Computed values

We ran r2SCAN meta-GGA on GeSi7 (space group Pm, monoclinic) and found that its lattice parameter along the a axis is 6.363 Å, its cell parameter along the b axis is 3.849 Å, its unit cell dimension c is 6.661 Å, its density ρ is 2.740 g cm⁻³, its mean distance to the closest neighbouring atom is 2.355 Å and its β angle of the conventional unit cell is 90.00 deg.
When In4ZnMgO8 (space group F-43m, cubic) (under 6 GPa pressure) is calculated with DFT (PBE), the lattice parameter along the a axis is 8.914 Å, the density ρ is 6.349 g cm⁻³, the mean distance to the closest neighbouring atom is 2.060 Å, the smallest first-neighbour distance of zinc is 2.015 Å, the longest Zn–neighbour distance in the first coordination sphere is 2.015 Å and the volumetric strain is -3.995 %.
We ran DFT (PBEsol) on Li3AlH6 (space group R-3) (+1% uniaxial strain along [0001]) and found that its lattice parameter along the a axis is 7.924 Å, its unit cell dimension c is 9.450 Å, its density ρ is 1.044 g cm⁻³, its mean distance to the closest neighbouring atom is 1.789 Å, its smallest first-neighbour distance of hydrogen is 1.743 Å and its longest H–neighbour distance in the first coordination sphere is 2.048 Å. Experimentally, unstrained Li3AlH6 (R-3) has a density of 1.02 g/cm³. Experimentally, unstrained Li3AlH6 (rhombohedral, R-3) has a = 8.071, c = 9.513 Å (powder, hexagonal setting, quoted experimental data).
We ran r2SCAN meta-GGA on Pd2CaAs2 (space group I4/mmm, tetragonal) (-4.5% (001) biaxial strain) and found that its lattice parameter along the a axis is 4.111 Å, its unit cell dimension c is 10.78 Å, its density ρ is 7.340 g cm⁻³, its mean distance to the closest neighbouring atom is 2.627 Å, its smallest first-neighbour distance of calcium is 3.158 Å and its longest Ca–neighbour distance in the first coordination sphere is 3.390 Å. Experimentally, unstrained Pd2CaAs2 (ThCr2Si2-type, collapsed tetragonal, I4/mmm) has a = 4.282, c = 10.088 Å (powder XRD).
When SnGe2Si5 (space group P3m1) is calculated with r2SCAN meta-GGA, the lattice parameter along the a axis is 3.966 Å, the unit cell dimension c is 13.12 Å, the density ρ is 3.759 g cm⁻³, the mean distance to the closest neighbouring atom is 2.407 Å, the smallest first-neighbour distance of germanium is 2.421 Å and the longest Ge–neighbour distance in the first coordination sphere is 2.535 Å.
We ran rev-vdW-DF2 on SnGeSeTe (space group Pmn21, orthorhombic) (-1.5% (010) biaxial strain) and found that its lattice parameter along the a axis is 4.139 Å, its cell parameter along the b axis is 11.92 Å, its unit cell dimension c is 4.404 Å, its density ρ is 6.080 g cm⁻³, its mean distance to the closest neighbouring atom is 2.764 Å and its smallest first-neighbour distance of tin is 2.759 Å.
We ran DFT (PBE) on Ge3Si (space group P3m1, trigonal) and found that its lattice parameter along the a axis is 4.005 Å, its unit cell dimension c is 6.610 Å, its density ρ is 4.449 g cm⁻³ and its mean distance to the closest neighbouring atom is 2.451 Å.
We ran DFT (PBEsol) on Cs3BrI2 (space group P4/mmm, tetragonal) (+1.5% (001) biaxial strain) and found that its lattice parameter along the a axis is 4.489 Å, its unit cell dimension c is 13.20 Å, its density ρ is 4.573 g cm⁻³, its mean distance to the closest neighbouring atom is 3.841 Å, its smallest first-neighbour distance of bromine is 3.784 Å and its longest Br–neighbour distance in the first coordination sphere is 3.784 Å.
When Cr2OSBr2 (space group Pmm2) is calculated with rev-vdW-DF2, the lattice parameter along the a axis is 3.381 Å, the cell parameter along the b axis is 4.428 Å, the unit cell dimension c is 8.079 Å, the density ρ is 4.282 g cm⁻³ and the mean distance to the closest neighbouring atom is 2.283 Å.
When ZnCd3S4 (space group P3m1, trigonal) (-2.4% (0001) biaxial strain) is calculated with DFT-LDA, the lattice parameter along the a axis is 3.874 Å, the unit cell dimension c is 13.39 Å, the density ρ is 5.065 g cm⁻³, the mean distance to the closest neighbouring atom is 2.396 Å, the smallest first-neighbour distance of sulfur is 2.279 Å and the longest S–neighbour distance in the first coordination sphere is 2.471 Å.
We ran DFT (PBE) on SnSiGe2 (space group Pmm2, orthorhombic) (under 4 GPa pressure) and found that its lattice parameter along the a axis is 4.074 Å, its cell parameter along the b axis is 4.111 Å, its unit cell dimension c is 5.799 Å, its density ρ is 4.993 g cm⁻³, its mean distance to the closest neighbouring atom is 2.468 Å and its smallest first-neighbour distance of germanium is 2.425 Å.
When NiCeSi2 (space group Cmcm, orthorhombic) (-2% (001) biaxial strain) is calculated with DFT (PBE), the lattice parameter along the a axis is 4.029 Å, the cell parameter along the b axis is 15.99 Å, the unit cell dimension c is 4.116 Å, the density ρ is 6.385 g cm⁻³, the mean distance to the closest neighbouring atom is 2.473 Å and the smallest first-neighbour distance of silicon is 2.267 Å. In the lab, unstrained NiCeSi2 (NiCeSi2 type, Cmcm) shows a density of 6.12 g/cm³ (X-ray density, X-ray diffraction).
We ran DFT (PBE) on AlGaIn3Sb5 (space group Cm, monoclinic) (+1.5% (100) biaxial strain) and found that its lattice parameter along the a axis is 15.15 Å, its cell parameter along the b axis is 4.651 Å, its unit cell dimension c is 11.36 Å, its density ρ is 5.056 g cm⁻³, its mean distance to the closest neighbouring atom is 2.763 Å and its smallest first-neighbour distance of gallium is 2.699 Å.
We ran DFT (PBE) on Ba4Zn2AsPBi2 (space group Cm, monoclinic) (-1.5% (001) biaxial strain) and found that its lattice parameter along the a axis is 15.37 Å, its cell parameter along the b axis is 6.782 Å, its unit cell dimension c is 7.172 Å, its density ρ is 5.942 g cm⁻³, its mean distance to the closest neighbouring atom is 2.927 Å and its smallest first-neighbour distance of bismuth is 2.870 Å.
We ran DFT (PBEsol) on Pb3S2Se (space group P-3m1, trigonal) (-1% (0001) biaxial strain) and found that its lattice parameter along the a axis is 4.176 Å, its unit cell dimension c is 20.91 Å, its density ρ is 8.039 g cm⁻³, its mean distance to the closest neighbouring atom is 2.968 Å, its smallest first-neighbour distance of sulfur is 2.947 Å and its longest S–neighbour distance in the first coordination sphere is 2.951 Å.
We ran DFT (PBEsol) on Sc4AlN5 (space group I4/m, tetragonal) (-0.75% [001] uniaxial strain) and found that its lattice parameter along the a axis is 6.959 Å, its unit cell dimension c is 4.396 Å, its density ρ is 4.320 g cm⁻³, its mean distance to the closest neighbouring atom is 2.159 Å, its smallest first-neighbour distance of scandium is 2.185 Å and its longest Sc–neighbour distance in the first coordination sphere is 2.267 Å.
We ran r2SCAN meta-GGA on VZrP (space group Pnma, orthorhombic) (-1% (100) biaxial strain) and found that its lattice parameter along the a axis is 6.658 Å, its cell parameter along the b axis is 3.480 Å, its unit cell dimension c is 7.817 Å, its density ρ is 6.349 g cm⁻³, its mean distance to the closest neighbouring atom is 2.504 Å and its smallest first-neighbour distance of vanadium is 2.424 Å. Experiment gives VZrP (Pnma) a = 6.602, b = 3.538, c = 7.908 Å (diffraction, on the paper's own axes).
When BiSnCuAu (space group P3m1, trigonal) is calculated with r2SCAN meta-GGA, the lattice parameter along the a axis is 4.389 Å, the unit cell dimension c is 5.332 Å, the density ρ is 10.98 g cm⁻³ and the mean distance to the closest neighbouring atom is 2.707 Å.
When CsNaGeF6 (space group F-43m, cubic) is calculated with DFT (PBEsol), the lattice parameter along the a axis is 8.496 Å, the density ρ is 3.710 g cm⁻³ and the mean distance to the closest neighbouring atom is 2.027 Å.
When B19 IrW is calculated with DFT (PBEsol), the lattice parameter along the a axis is 4.446 Å, the cell parameter along the b axis is 2.759 Å, the unit cell dimension c is 4.810 Å, the density ρ is 21.17 g cm⁻³ and the mean distance to the closest neighbouring atom is 2.714 Å. Experimentally, IrW (Pmma) has a = 4.452, b = 2.76, c = 4.811 Å (on the paper's own axes).
When CdPbS2 (space group P3m1, trigonal) is calculated with r2SCAN meta-GGA, the lattice parameter along the a axis is 4.197 Å, the unit cell dimension c is 7.853 Å, the density ρ is 5.319 g cm⁻³, the mean distance to the closest neighbouring atom is 2.617 Å, the smallest first-neighbour distance of sulfur is 2.541 Å and the longest S–neighbour distance in the first coordination sphere is 2.769 Å.
We ran PBE+U on FeTlCs2F6 (space group Fm-3m, cubic) and found that its lattice parameter along the a axis is 9.377 Å. As measured, it has a = 9.222 Å (cubic elpasolite).
When Mo2NbZrSi4 (space group Pmmm, orthorhombic) is calculated with DFT (PBEsol), the lattice parameter along the a axis is 3.439 Å, the cell parameter along the b axis is 4.610 Å, the unit cell dimension c is 7.702 Å, the density ρ is 6.643 g cm⁻³ and the mean distance to the closest neighbouring atom is 2.565 Å.
When PbMgS2 (space group P3m1) is calculated with r2SCAN+rVV10, the lattice parameter along the a axis is 4.059 Å, the unit cell dimension c is 7.782 Å, the density ρ is 4.420 g cm⁻³ and the mean distance to the closest neighbouring atom is 2.535 Å.